{"compound": "MnBi2Te4", "system": "sheet", "method": "r²SCAN+rVV10", "maximum local spin moment [Bohr magnetons]": 4.333}
{"compound": "PtSe2", "system": "free-standing 2D crystal", "method": "PW91", "remark": "doubtful: it includes the strain energy of another functional's geometry", "enthalpy of formation [eV/atom]": -0.39}
{"compound": "YRhAs", "space_group": "No. 109", "method": "r²SCAN", "enthalpy of formation [eV/atom]": -1.24}
{"compound": "WSeTe", "system": "sheet, two layers, parallel, Te over Se", "method": "PBE+D3(BJ)", "remark": "doubtful", "electron affinity (EA) [eV]": 4.41}
{"compound": "AuNiPdSn", "space_group": "P3m1", "method": "MS2", "mean density of states in a window of roughly ±0.4 eV centred on E_F [states/eV per atom]": 0.495}
{"compound": "NbWSe2Te2", "space_group": "No. 156", "method": "PBE", "computed E_g [eV]": 0.00}
{"compound": "RuPtIr2Co2", "space_group": "No. 6", "system": "1/1 SL", "method": "LDA", "mean density of states in a window of roughly ±0.4 eV centred on E_F [states/eV per atom]": 1.271, "spin polarization near the Fermi level [%]": -7.92, "maximum local spin moment [Bohr magnetons]": 1.271}
{"compound": "MoTe2", "system": "sheet, two layers, parallel, Te over a hollow", "method": "LDA", "remark": "doubtful", "ionization potential [eV]": 5.00}
{"compound": "TaNbAsP", "space_group": "Pm", "system": "2 + 2 superlattice", "method": "PBE", "mean atomic volume [A^3/atom]": 16.8}
{"compound": "WSeS", "space_group": "No. 164", "system": "2/2 SL", "method": "GFN1-xTB (tight binding)", "mean atomic volume [A^3/atom]": 17.9}
{"compound": "Sc2In2AlGaN6", "space_group": "Pmm2", "system": "1 + 1 superlattice", "method": "WC", "remark": "doubtful: it includes the strain energy of another functional's geometry", "enthalpy of formation [eV/atom]": -0.99}
{"compound": "WMoS4", "space_group": "No. 187", "experimental value": "WMoS4 (alloy, P63/mmc): band gap = 1.4 eV (photoluminescence at ambient conditions)", "method": "GW (G₀W₀@PBE)", "computed E_g [eV]": 1.27}
{"compound": "AlBNAs", "space_group": "No. 187", "method": "PET-OMat-S+D3(BJ) (machine-learned potential)", "incompressibility [GPa]": 82}
{"compound": "ScVAl2Sb2", "space_group": "No. 22", "method": "PBE", "mean atomic volume [A^3/atom]": 19.3}
{"compound": "SnGePAs", "space_group": "No. 8", "method": "revPBE+D3(BJ)", "computed E_g [eV]": 0.00}
{"compound": "MoSTe", "system": "free-standing 2D crystal, parallel bilayer, Te-on-S stacking", "method": "LDA", "remark": "doubtful", "work function Φ [eV]": 6.08}
{"compound": "In2AlGaAsSb3", "space_group": "No. 25", "system": "1/1 SL", "method": "PBE", "theoretical density [g/cc]": 5.071, "average nearest-neighbor distance [Å]": 2.663, "cell length a [Å]": 4.441, "cell parameter along the b axis [Å]": 8.952, "unit-cell parameter c [Å]": 6.313, "average distance from Al to its 4 nearest neighbors [Å]": 2.641}
{"compound": "InAlAsBi", "space_group": "No. 25", "method": "BLYP+D3(BJ)", "enthalpy of formation [eV/atom]": -0.14}
{"compound": "NaAgSe", "space_group": "No. 123", "system": "2/2 SL", "method": "r²SCAN", "enthalpy of formation [eV/atom]": -0.67}
{"compound": "PdAs2", "space_group": "No. 15", "method": "PBEsol", "enthalpy of formation [eV/atom]": -0.28}
{"compound": "GaSbAl2N2As2", "space_group": "P3m1", "system": "1 + 1 superlattice", "method": "SCAN", "remark": "doubtful: it includes the strain energy of another functional's geometry", "enthalpy of formation [eV/atom]": -0.11}
{"compound": "Cd4TeSSe2", "space_group": "P3m1", "system": "1 + 1 superlattice", "method": "r²SCAN", "theoretical density [g/cc]": 5.397, "average nearest-neighbor distance [Å]": 2.640, "cell length a [Å]": 4.371, "unit-cell parameter c [Å]": 14.27, "average distance from S to its 4 nearest neighbors [Å]": 2.600, "average distance from Te to its 4 nearest neighbors [Å]": 2.788}
{"compound": "Hf2Ti2CN", "space_group": "No. 3", "system": "2/2 SL", "method": "PBEsol", "mean atomic volume [A^3/atom]": 14.2}
{"compound": "Ga2AlInSb4", "space_group": "No. 25", "system": "1/1 SL", "method": "PBE", "mean atomic volume [A^3/atom]": 31.7}
{"compound": "Ti2MoWC2", "space_group": "No. 156", "system": "1/1 SL", "method": "PBEsol", "computed E_g [eV]": 0.00}
{"compound": "Ru2ZnSn", "space_group": "No. 123", "method": "PET-OMat-S (machine-learned potential)", "enthalpy of formation [eV/atom]": 0.03}
{"compound": "Sb3AlP4", "space_group": "No. 25", "method": "MACE-MPA-0 (machine-learned potential)", "enthalpy of formation [eV/atom]": 0.01}
{"compound": "BiSbSTe2", "system": "free-standing 2D crystal, parallel bilayer, Te-on-Sb stacking", "method": "MACE-MPA-0+D3(BJ) (machine-learned potential)", "bilayer binding energy [J m⁻²]": 0.388}
{"compound": "NbMoTiVSi4", "space_group": "Pmm2", "system": "1 + 1 superlattice", "method": "MACE-MPA-0 (machine-learned potential)", "mean atomic volume [A^3/atom]": 14.5}
{"compound": "In2Al2SbAs2P", "space_group": "No. 25", "system": "1/1 SL", "method": "PBE", "theoretical density [g/cc]": 4.489, "average nearest-neighbor distance [Å]": 2.534, "cell length a [Å]": 4.250, "cell parameter along the b axis [Å]": 8.503, "unit-cell parameter c [Å]": 6.000, "average distance from Sb to its 4 nearest neighbors [Å]": 2.727}
{"compound": "Sb2Se2Te", "system": "free-standing 2D crystal, two monolayers in the same orientation, selenium above selenium", "method": "r²SCAN", "remark": "doubtful", "ionization potential [eV]": 4.62}
{"compound": "Ba2F2BrCl", "space_group": "No. 11", "system": "2/2 SL", "method": "PBEsol", "Debye temperature from elastic wave velocities [K]": 230.6}